Computed values

When Ge7SeTe6 (R3) (-3.6% biaxial strain in the (0001) plane) is calculated with r2SCAN, the energy relative to the unstrained cell is 19.11 meV/atom and the mean in-plane stress, positive in tension is -2.867 GPa.
We ran PET-OMat-S (machine-learned potential) on ZrRuPtSi2 (I-4m2) (remark: without LO-TO splitting) and found that its top optical phonon is 532 cm-1.
We ran MACE-MPA-0 (machine-learned potential) on CuAu-I ordered As₂GaIn and found that its volume is 26.8 Å³/atom.
We ran r²SCAN+rVV10 on hexagonal BLaPt₃ (No. 191) and found that its density of states within about 0.2 eV of the Fermi level is 0.388 states/eV per atom.
When a two-dimensional crystal of GaInTe₂ is calculated with PBEsol, the calculated smallest direct gap is 1.341 eV.
When tetragonal indium monosulfide (No. 140) is calculated with r2SCAN, the calculated band gap is 0.49 eV. When InS (Pnnm) is measured, the band gap is 1.9 eV (single crystal, 300 K, optical measurements).
When rock salt scandium bismuthide ([111] axis strained uniaxially by +1%) is calculated with PBEsol, the lattice constant a is 5.947 Å, the density is 8.020 g/cm³, the mean distance to the nearest neighbour is 2.974 Å, the shortest distance from Bi to its first shell of neighbours is 2.974 Å, the longest distance from Bi to its first shell of neighbours is 2.974 Å and the mean transverse strain is -0.340 %. Experimentally, unstrained ScBi (NaCl type, Fm-3m) has a = 5.95 Å.
When rhombohedral AlGa₂N₅Sc₂ (No. 160) is calculated with PET-OMAD-S+D3(BJ) (machine-learned potential), the volume is 9.7 Å³/atom.
We ran vdW-DF2 on Sr2ZrTiO6 (Pmna) and found that its energy of formation is -3.65 eV/atom.
We ran PET-OMat-S (machine-learned potential) on orthorhombic Ge₂IrNi (No. 31) (+2% (001) biaxial strain, out-of-plane dimension fixed) and found that its energy relative to the unstrained cell is 13.34 meV/atom and its mean in-plane stress, positive in tension is 6.763 GPa.
When monoclinic AuI₄In (No. 12) (pressure: 2 GPa) is calculated with PBE+D3(BJ), the lattice constant a is 13.14 Å, the lattice constant b is 4.154 Å, the lattice constant c is 7.148 Å, the density is 7.087 g/cm³, the mean distance to the nearest neighbour is 2.917 Å and the shortest distance from I to its first shell of neighbours is 2.901 Å.
When hexagonal IrMn₃ (No. 194) is calculated with PBEsol, the calculated band gap is 0.00 eV. Experiment gives IrMn3 (L12 (AuCu3 type), Pm-3m) a band gap of 0 eV (metallic, no gap).
We ran PBE on tetragonal AlLa₂O₆Sc (No. 123) and found that its density is 6.014 g/cm³, its mean distance to the nearest neighbour is 2.089 Å, its lattice constant a is 3.971 Å, its lattice constant c is 7.805 Å and its mean distance from the Sc site to its 6 nearest neighbours is 2.015 Å.
We ran optB88-vdW on tetragonal O₄Sn₃Zn (No. 99) and found that its energy of formation is -1.47 eV/atom.
When tetragonal Bi₂IS₄Sc (No. 123) is calculated with PBEsol, the energy of formation is -0.70 eV/atom.
We ran PBE on cubic AlMn₂Nb (No. 225) (ferromagnetic (110) planes stacked antiferromagnetically) and found that its density is 7.069 g/cm³ and its mean distance to the nearest neighbour is 2.598 Å.
When trigonal AsGa₂P (No. 156) is calculated with r2SCAN, the volume is 21.7 Å³/atom.
We ran PBE+U on cubic CoEu₄Sn₁₂ (No. 229) and found that its volume is 27.0 Å³/atom.
When monoclinic BST50 (No. 8) is calculated with PBEsol, the lattice constant a is 7.950 Å, the lattice constant b is 7.855 Å, the lattice constant c is 3.934 Å, the density is 5.633 g/cm³, the mean distance to the nearest neighbour is 2.064 Å and the β of the conventional cell is 90.12 °.
We ran MEAM (force field) on A15 PtV₃ (No. 223) and found that its volume is 14.0 Å³/atom. Measurements on it find a volume of 13.89 Å³/atom (diffraction).
We ran PET-OMat-S (machine-learned potential) on a two-dimensional crystal of molybdenum(VI) oxide (under an in-plane biaxial strain of +2%) and found that its energy relative to the unstrained cell is 6.087 meV/atom and its mean in-plane stress, positive in tension is 2.499 N/m.
When WMoS4 (P-6m2) (-1.2% biaxial strain in the (0001) plane) is calculated with PBE+D3(BJ), the lowest optical phonon at the zone centre (negative if imaginary) is 33.68 cm⁻¹, the mean electronic relative permittivity is 12.08 and the long-wavelength refractive index (mean over directions) is 3.476.
We ran PBEsol on rock salt indium(III) nitride (remark: without LO-TO splitting) and found that its top optical phonon is 274 cm-1. In the lab, InN (F-43m) shows a highest zone-centre phonon of 457 cm⁻¹ (film, Raman scattering).
We ran PBE on rhombohedral Al₂HfO₆Pb (No. 155) and found that its volume is 10.7 Å³/atom.